Relaxed structures from a DFT study of Ce on Ga's site in GaN (P63mc)

They can include metastable forms, forms that only their symmetry keeps from distorting, and reference structures, such as a clean host or a free molecule. Many lattices were held, and may come from another functional.

A supercell with the defect (1 Ce, 35 Ga and 36 N atoms, charge +1), relaxed in r2SCAN:
72
Lattice="9.567 0 0 4.7835 8.2853 0 0 0 10.3854" pbc="T T T"
Ga 3.252 1.839 0.006
Ga 6.32 1.839 0.006
Ga 7.949 4.66 0.006
Ga 11.19 4.66 0.005
Ga 6.415 7.317 0.005
Ga 12.724 7.318 0.005
N 4.781 4.6 1.946
N 9.564 7.362 1.946
N 3.178 1.836 1.959
N 6.384 1.836 1.959
N 7.976 4.594 1.959
N 11.152 4.594 1.958
N 6.373 7.37 1.958
N 12.755 7.37 1.958
N 9.564 1.838 2.168
Ga 4.781 0.912 2.596
Ga 3.19 3.682 2.596
Ga 6.372 3.682 2.596
Ga 4.781 6.437 2.596
Ga 7.975 6.445 2.596
Ga 11.153 6.445 2.596
Ga 1.621 0.901 2.678
Ga 7.941 0.901 2.678
Ga 9.564 3.713 2.678
N 4.786 0.919 4.542
N 3.196 3.687 4.543
N 6.377 3.687 4.543
N 4.786 6.442 4.544
N 7.978 6.448 4.542
N 11.161 6.448 4.542
N 1.607 0.917 4.615
N 7.965 0.917 4.615
N 9.57 3.696 4.615
Ga 9.57 1.843 5.221
Ga 3.211 1.854 5.19
Ga 6.361 1.854 5.19
Ga 4.786 4.605 5.192
Ga 7.956 4.617 5.19
Ga 11.183 4.617 5.19
Ga 6.381 7.345 5.19
Ga 12.758 7.345 5.19
Ga 9.569 7.367 5.189
N 3.208 1.852 7.132
N 6.354 1.852 7.133
N 7.947 4.612 7.133
N 11.181 4.612 7.133
N 6.374 7.337 7.133
N 12.755 7.337 7.133
N 9.564 7.362 7.146
N 9.564 1.839 7.239
N 4.781 4.6 7.152
Ga 1.65 0.885 7.718
Ga 7.911 0.885 7.719
Ga 9.564 3.748 7.718
Ga 4.781 0.917 7.782
Ga 3.19 3.682 7.785
Ga 6.372 3.682 7.785
Ga 4.781 6.438 7.784
Ga 7.971 6.443 7.782
Ga 11.157 6.443 7.782
N 1.786 0.814 9.66
N 7.787 0.814 9.661
N 4.786 0.914 9.735
N 3.182 3.679 9.749
N 6.39 3.68 9.749
N 9.57 3.903 9.66
N 4.786 6.457 9.748
N 7.983 6.451 9.735
N 11.157 6.451 9.735
Ce 9.57 1.844 10.339
Ga 4.786 4.606 10.384
Ga 9.569 7.367 10.379

A supercell with the defect (1 Ce, 95 Ga and 96 N atoms, charge +1), relaxed in r2SCAN:
192
Lattice="12.756 0 0 6.378 11.047 0 0 0 15.5782" pbc="T T T"
Ga 3.276 1.835 0.003
Ga 6.378 1.847 0.006
Ga 9.479 1.834 0.003
Ga 4.79 4.607 0
Ga 7.968 4.607 0
Ga 11.125 4.683 0.003
Ga 14.389 4.682 0.003
Ga 6.379 7.359 0
Ga 9.563 7.363 0.006
Ga 15.95 7.362 0.006
Ga 8.023 10.055 0.003
Ga 17.49 10.054 0.003
N 3.186 1.84 1.957
N 6.378 1.843 1.96
N 9.569 1.84 1.956
N 4.781 4.601 1.955
N 7.974 4.601 1.955
N 11.163 4.601 1.956
N 14.348 4.601 1.956
N 6.378 7.366 1.955
N 9.565 7.363 1.96
N 12.756 7.362 1.954
N 15.946 7.363 1.96
N 7.972 10.128 1.957
N 11.16 10.127 1.954
N 14.352 10.127 1.954
N 17.539 10.128 1.956
N 12.756 1.841 2.137
Ga 4.789 0.917 2.606
Ga 7.966 0.917 2.606
Ga 3.191 3.683 2.606
Ga 6.378 3.683 2.6
Ga 9.564 3.683 2.606
Ga 4.785 6.443 2.6
Ga 7.971 6.443 2.6
Ga 11.161 6.451 2.606
Ga 14.351 6.45 2.606
Ga 6.378 9.203 2.606
Ga 9.573 9.202 2.607
Ga 12.756 9.205 2.597
Ga 15.939 9.201 2.606
Ga 1.627 0.901 2.663
Ga 11.129 0.901 2.663
Ga 12.756 3.719 2.663
N 12.757 9.206 4.549
N 1.608 0.914 4.596
N 4.784 0.922 4.557
N 7.974 0.922 4.556
N 11.15 0.914 4.596
N 3.188 3.681 4.559
N 6.379 3.684 4.552
N 9.57 3.682 4.559
N 12.757 3.697 4.596
N 4.785 6.444 4.552
N 7.973 6.444 4.552
N 11.162 6.444 4.557
N 14.352 6.444 4.557
N 6.379 9.209 4.559
N 9.567 9.206 4.557
N 15.947 9.206 4.557
Ga 3.199 1.844 5.216
Ga 6.379 1.844 5.195
Ga 9.559 1.844 5.216
Ga 12.757 1.842 5.206
Ga 4.786 4.605 5.194
Ga 7.972 4.605 5.194
Ga 11.156 4.61 5.216
Ga 14.358 4.61 5.216
Ga 6.379 7.363 5.194
Ga 9.566 7.364 5.195
Ga 12.757 7.367 5.195
Ga 15.948 7.364 5.195
Ga 7.976 10.118 5.216
Ga 11.164 10.126 5.195
Ga 14.35 10.126 5.195
Ga 17.538 10.118 5.216
N 6.377 1.842 7.147
N 4.785 4.604 7.146
N 7.97 4.604 7.146
N 6.377 7.362 7.146
N 9.565 7.363 7.147
N 12.755 7.366 7.147
N 15.946 7.363 7.147
N 11.162 10.125 7.147
N 14.349 10.125 7.147
N 3.189 1.841 7.165
N 9.566 1.841 7.165
N 12.755 1.841 7.163
N 11.161 4.603 7.166
N 14.35 4.603 7.166
N 7.972 10.125 7.166
N 17.539 10.125 7.166
Ga 1.592 0.921 7.801
Ga 4.787 0.918 7.787
Ga 7.967 0.917 7.787
Ga 11.163 0.921 7.801
Ga 3.194 3.686 7.79
Ga 6.377 3.683 7.787
Ga 9.56 3.686 7.79
Ga 12.755 3.679 7.801
Ga 4.784 6.443 7.787
Ga 7.971 6.443 7.787
Ga 11.161 6.449 7.788
Ga 14.35 6.449 7.788
Ga 6.377 9.198 7.79
Ga 9.571 9.203 7.788
Ga 12.755 9.206 7.788
Ga 15.939 9.203 7.787
N 4.789 0.918 9.74
N 7.968 0.918 9.74
N 3.196 3.687 9.741
N 6.379 3.684 9.743
N 9.561 3.687 9.741
N 4.785 6.444 9.743
N 7.972 6.444 9.743
N 11.163 6.451 9.74
N 14.35 6.451 9.74
N 6.379 9.199 9.741
N 9.573 9.204 9.74
N 12.757 9.207 9.743
N 15.94 9.204 9.74
N 1.591 0.923 9.768
N 11.166 0.924 9.768
N 12.756 3.678 9.769
Ga 3.204 1.848 10.365
Ga 6.378 1.844 10.377
Ga 9.553 1.848 10.365
Ga 12.756 1.842 10.411
Ga 4.788 4.606 10.383
Ga 7.969 4.606 10.383
Ga 11.15 4.613 10.366
Ga 14.363 4.613 10.366
Ga 6.378 7.361 10.383
Ga 9.566 7.365 10.378
Ga 12.757 7.368 10.38
Ga 15.947 7.364 10.377
Ga 7.975 10.112 10.366
Ga 11.164 10.126 10.38
Ga 14.349 10.126 10.38
Ga 17.538 10.112 10.365
N 6.377 1.846 12.332
N 3.213 1.851 12.318
N 9.541 1.851 12.318
N 4.785 4.604 12.342
N 7.969 4.604 12.342
N 11.139 4.619 12.319
N 14.371 4.618 12.318
N 6.377 7.361 12.342
N 9.562 7.362 12.333
N 12.755 7.365 12.338
N 15.948 7.361 12.332
N 7.975 10.099 12.319
N 11.161 10.126 12.338
N 14.349 10.126 12.338
N 17.535 10.098 12.318
N 12.755 1.84 12.444
Ga 1.662 0.881 12.914
Ga 11.091 0.88 12.912
Ga 12.755 3.76 12.914
Ga 4.797 0.918 12.972
Ga 7.957 0.918 12.971
Ga 3.193 3.685 12.971
Ga 6.377 3.682 12.977
Ga 9.561 3.685 12.97
Ga 4.783 6.443 12.977
Ga 7.971 6.444 12.977
Ga 11.155 6.457 12.972
Ga 14.355 6.457 12.972
Ga 6.377 9.2 12.97
Ga 9.575 9.194 12.972
Ga 12.755 9.205 12.977
Ga 15.935 9.194 12.971
N 1.802 0.802 14.86
N 10.953 0.8 14.858
N 4.824 0.912 14.929
N 7.932 0.912 14.928
N 3.18 3.677 14.937
N 6.379 3.684 14.937
N 9.578 3.677 14.937
N 12.757 3.921 14.86
N 4.785 6.444 14.937
N 7.973 6.444 14.937
N 11.149 6.484 14.929
N 14.363 6.484 14.929
N 6.379 9.219 14.937
N 9.596 9.175 14.929
N 12.756 9.206 14.933
N 15.917 9.175 14.928
Ce 12.754 1.839 15.499
Ga 12.756 7.376 15.576
Ga 11.171 10.121 15.576
Ga 14.341 10.121 15.575

A supercell with the defect (1 Ce, 35 Ga and 36 N atoms, charge +1), relaxed in HSE06 with r2SCAN's correction to the forces for the k-mesh:
72
Lattice="9.5511 0 0 4.7755 8.2715 0 0 0 10.3603" pbc="T T T"
Ga 3.247 1.837 0.005
Ga 6.308 1.836 0.005
Ga 7.936 4.653 0.005
Ga 11.172 4.652 0.005
Ga 6.405 7.305 0.005
Ga 12.702 7.303 0.005
N 4.773 4.593 1.943
N 9.548 7.35 1.943
N 3.174 1.834 1.955
N 6.372 1.834 1.955
N 7.962 4.587 1.955
N 11.135 4.587 1.955
N 6.363 7.358 1.954
N 12.734 7.357 1.955
N 9.548 1.835 2.143
Ga 4.773 0.911 2.591
Ga 3.185 3.677 2.589
Ga 6.361 3.677 2.589
Ga 4.773 6.427 2.589
Ga 7.962 6.434 2.591
Ga 11.135 6.434 2.591
Ga 1.619 0.9 2.667
Ga 7.927 0.9 2.668
Ga 9.549 3.708 2.667
N 4.778 0.918 4.533
N 3.19 3.681 4.534
N 6.366 3.681 4.534
N 4.778 6.431 4.534
N 7.965 6.437 4.533
N 11.143 6.437 4.533
N 1.603 0.917 4.601
N 7.953 0.916 4.601
N 9.554 3.688 4.601
Ga 9.553 1.84 5.207
Ga 3.204 1.851 5.177
Ga 6.351 1.851 5.177
Ga 4.778 4.598 5.179
Ga 7.943 4.608 5.177
Ga 11.163 4.608 5.177
Ga 6.37 7.334 5.177
Ga 12.737 7.333 5.177
Ga 9.553 7.355 5.176
N 3.201 1.849 7.117
N 6.344 1.848 7.117
N 4.773 4.593 7.136
N 7.936 4.604 7.117
N 11.161 4.604 7.117
N 6.364 7.327 7.117
N 12.733 7.326 7.117
N 9.548 7.35 7.129
N 9.548 1.835 7.223
Ga 1.647 0.884 7.699
Ga 7.899 0.883 7.699
Ga 9.549 3.741 7.699
Ga 4.773 0.915 7.762
Ga 3.185 3.676 7.765
Ga 6.362 3.676 7.765
Ga 4.773 6.428 7.765
Ga 7.958 6.432 7.762
Ga 11.139 6.432 7.762
N 1.772 0.821 9.644
N 7.783 0.818 9.644
N 9.555 3.882 9.644
N 4.778 0.913 9.712
N 3.178 3.674 9.726
N 6.38 3.673 9.726
N 4.779 6.447 9.726
N 7.97 6.44 9.712
N 11.138 6.44 9.712
Ce 9.551 1.838 10.308
Ga 4.778 4.598 10.359
Ga 9.553 7.355 10.354

A supercell with the defect (1 Ce, 35 Ga and 36 N atoms, charge +1), relaxed in PBEsol with r2SCAN's correction to the forces for the k-mesh:
72
Lattice="9.5416 0 0 4.7708 8.2633 0 0 0 10.3637" pbc="T T T"
Ga 3.242 1.835 0.008
Ga 6.304 1.835 0.008
Ga 4.773 4.593 0
Ga 7.928 4.647 0.008
Ga 11.161 4.646 0.007
Ga 6.397 7.298 0.007
Ga 12.692 7.298 0.008
N 4.768 4.588 1.943
N 9.539 7.342 1.941
N 3.17 1.832 1.955
N 6.366 1.832 1.955
N 7.954 4.582 1.955
N 11.123 4.582 1.955
N 6.356 7.35 1.955
N 12.722 7.35 1.955
N 9.539 1.834 2.151
Ga 4.768 0.909 2.592
Ga 3.181 3.673 2.592
Ga 6.354 3.673 2.592
Ga 4.768 6.42 2.592
Ga 7.954 6.428 2.592
Ga 11.123 6.428 2.592
Ga 1.615 0.9 2.668
Ga 7.921 0.9 2.668
Ga 9.539 3.702 2.668
N 4.774 0.917 4.533
N 3.187 3.678 4.534
N 6.36 3.677 4.534
N 4.774 6.425 4.534
N 7.958 6.432 4.533
N 11.132 6.432 4.533
N 1.602 0.915 4.603
N 7.946 0.916 4.603
N 9.545 3.685 4.603
Ga 3.202 1.849 5.179
Ga 6.345 1.849 5.18
Ga 9.544 1.839 5.211
Ga 4.773 4.593 5.183
Ga 7.935 4.605 5.179
Ga 11.153 4.605 5.179
Ga 6.364 7.326 5.179
Ga 9.544 7.348 5.18
Ga 12.724 7.326 5.179
N 3.199 1.847 7.117
N 6.337 1.847 7.117
N 4.768 4.588 7.137
N 7.926 4.6 7.117
N 11.151 4.6 7.117
N 6.357 7.317 7.118
N 9.539 7.343 7.132
N 12.72 7.317 7.117
N 9.539 1.833 7.228
Ga 1.647 0.882 7.703
Ga 7.89 0.881 7.703
Ga 9.539 3.738 7.703
Ga 4.768 0.914 7.768
Ga 3.181 3.672 7.769
Ga 6.355 3.672 7.769
Ga 4.768 6.421 7.769
Ga 7.95 6.426 7.768
Ga 11.128 6.426 7.768
N 1.784 0.811 9.64
N 7.763 0.81 9.64
N 9.545 3.894 9.64
N 4.773 0.913 9.715
N 3.175 3.67 9.728
N 6.373 3.67 9.728
N 4.774 6.44 9.728
N 7.962 6.434 9.715
N 11.128 6.434 9.715
Ce 9.544 1.838 10.305
Ga 9.544 7.348 10.358
